{"compound": "FeBiI", "space_group": "Pmn2_1, #31", "system": "-0.75% [001] uniaxial strain", "method": "DFT-PBEsol", "volume [Å³ per atom]": 23.6}
{"compound": "L12 Fe3Ga", "space_group": "Pm-3m, #221", "system": "uniaxial [001] strain of +3%, laterally clamped", "method": "DFT-PBEsol", "remark": "doubtful", "spin polarisation near the Fermi level [%]": -44.48}
{"compound": "Zr6CN3", "space_group": "R3, #146", "system": "-3% (0001) biaxial strain", "method": "DFT-PBE", "density of states within about 0.2 eV of the Fermi level [states/eV per atom]": 0.620, "energy relative to the unstrained cell [meV/atom]": 33.81, "mean in-plane stress, positive in tension [GPa]": -12.53}
{"compound": "RuCu", "space_group": "Pm-3m, #221", "system": "using the RuAl cell parameters", "method": "DFT-PBEsol", "calculated band gap [eV]": 0.00}
{"compound": "PtAgCuIn", "space_group": "Pmmm, #47", "method": "vdW-DF-cx", "formation energy [eV per atom]": -0.15}
{"compound": "KAlGeO4", "space_group": "P31c", "system": "on the lattice of KAlSiO4", "method": "DFT-r2SCAN", "electron effective mass [electron masses]": 0.48}
{"compound": "K4AgAuSbAs", "space_group": "Cm, #8", "system": "-0.75% (001) biaxial strain", "method": "PBEsol+D3", "hole mass (harmonic mean over directions) [m_e]": 1.340}
{"compound": "CdZn4S5", "space_group": "R3m, #160", "method": "Stillinger-Weber (force field)", "bulk modulus [GPa]": 79}
{"compound": "Sr2ZrNbO6", "space_group": "P4/mmm, #123", "method": "AM05", "remark": "doubtful", "density of states within about 0.2 eV of the Fermi level [states/eV per atom]": 0.214}
{"compound": "TaNbRu6", "space_group": "P4/mmm, #123", "system": "+0.75% (100) biaxial strain", "method": "DFT-PBEsol", "volume [Å³ per atom]": 14.4}
{"compound": "ZnCdAsCl", "space_group": "P-6m2, #187", "method": "PW91", "remark": "without LO-TO splitting", "highest zone-center phonon [cm⁻¹]": 226}
{"compound": "Hf3Ge3Si6N16", "space_group": "P1, #1", "method": "PET-OMat-S+D3(BJ) (machine-learned potential)", "lowest optical phonon at the zone centre (negative if imaginary) [cm⁻¹]": 81.33}
{"compound": "dhcp palladium", "method": "PW91", "density of states within about 0.2 eV of the Fermi level [states/eV per atom]": 2.267, "mean Fermi velocity [10⁵ m/s]": 2.247}
{"compound": "Mg2Zn5O7", "space_group": "Cm, #8", "method": "rigid-ion Morse (force field)", "shear modulus (Hill average) [GPa]": 35.55, "Young's modulus (Hill average) [GPa]": 98.44}
{"compound": "cubic perovskite barium titanate", "system": "under an applied pressure of 4 GPa", "method": "DFT-r2SCAN", "volume [Å³ per atom]": 12.5, "expt.": "BaTiO3 (Pm-3m) at ambient pressure: volume 12.86 Å³/atom (diffraction)"}
{"compound": "RuAg2Co3", "space_group": "P3m1, #156", "method": "MACE-MPA-0 (machine-learned potential)", "shear modulus (Hill average) [GPa]": 58.44, "Young's modulus (Hill average) [GPa]": 155.7, "elastic constant C11 [GPa]": 278.7, "elastic constant C12 [GPa]": 132.6, "elastic constant C13 [GPa]": 85.11, "elastic constant C33 [GPa]": 242.6}
{"compound": "Mn2PtPd", "space_group": "Pmmm, #47", "system": "uniaxial [100] strain of +3.6%, laterally clamped", "method": "DFT-PBE", "largest spin moment on one atom [μB]": 3.857, "expt.": "unstrained Mn2PtPd (L1_0 (CuAu-I type), Pt/Pd disordered, P4/mmm): ordered moment 4.093 μB (for Mn, 296 K, neutron powder diffraction)"}
{"compound": "double perovskite barium iron molybdate", "space_group": "Fm-3m, #225", "method": "r2SCAN+rVV10", "density of states within about 0.2 eV of the Fermi level [states/eV per atom]": 0.192, "spin polarisation near the Fermi level [%]": -100, "largest spin moment on one atom [μB]": 3.883, "expt.": "ordered moment 4.1 μB (for Fe, give or take 0.1, at 10 K, by neutron diffraction, on a powder)"}
{"compound": "wurtzite ZnSe", "space_group": "P63mc", "system": "-1.5% biaxial strain in the (0001) plane", "method": "DFT-PBEsol", "strain normal to the (0001) plane [%]": 0.932}
{"compound": "In2Al2O3S3", "space_group": "R3, #146", "system": "under an applied pressure of 10 GPa", "method": "DFT-PBE", "volume [Å³ per atom]": 13.7}
{"compound": "CuPt-ordered InGaSb2", "method": "TPSS", "volume [Å³ per atom]": 32.6}
{"compound": "RuNiGe2", "space_group": "P4/mmm", "system": "+3% biaxial strain in the (001) plane", "method": "DFT-PBEsol", "density of states within about 0.2 eV of the Fermi level [states/eV per atom]": 0.616}
{"compound": "Sc2Se2Te", "system": "sheet, +1.2% biaxial strain in its plane", "method": "DFT-r2SCAN", "calculated band gap [eV]": 1.56}
{"compound": "Cs2Ca2Cl5Br", "space_group": "Cmmm", "method": "DFT (LDA)", "remark": "doubtful", "hole mass (harmonic mean over directions) [m_e]": 1.652}
{"compound": "beta-TiPt", "method": "PET-OMat-S (machine-learned potential)", "volume [Å³ per atom]": 16.0, "expt.": "volume 16.26 Å³/atom (diffraction)"}
{"compound": "sodium hexafluoroarsenate (NaAsF6)", "space_group": "R-3, #148", "method": "DFT-r2SCAN", "formation energy [eV per atom]": -2.55}
{"compound": "dinickel germanide (Ni2Ge)", "space_group": "P6_3/mmc, #194", "system": "using the Pd2Ge cell parameters", "method": "DFT-PBE", "mean distance to the nearest neighbour [Å]": 2.612, "mean distance from the Ni site to its first shell of neighbours [Å]": 2.802}
{"compound": "Si5GeN8", "space_group": "Pm, #6", "method": "PET-MAD-S 1.6 (machine-learned potential)", "volume [Å³ per atom]": 10.7}
{"compound": "In2GaAlSe6", "space_group": "R3, #146", "method": "PBE+D3(BJ)", "remark": "doubtful", "density of states within about 0.2 eV of the Fermi level [states/eV per atom]": 0.021}
{"compound": "K2YCuI6", "space_group": "Fm-3m, #225", "method": "DFT-HSE06", "calculated smallest direct gap [eV]": 3.600}
{"compound": "NbSnS4", "space_group": "P-6m2, #187", "method": "rVV10", "density of states within about 0.2 eV of the Fermi level [states/eV per atom]": 0.681}
{"compound": "praseodymium oxybromide (PrOBr)", "space_group": "P4/nmm, #129", "method": "DFT-PBEsol", "largest spin moment on one atom [μB]": 1.887}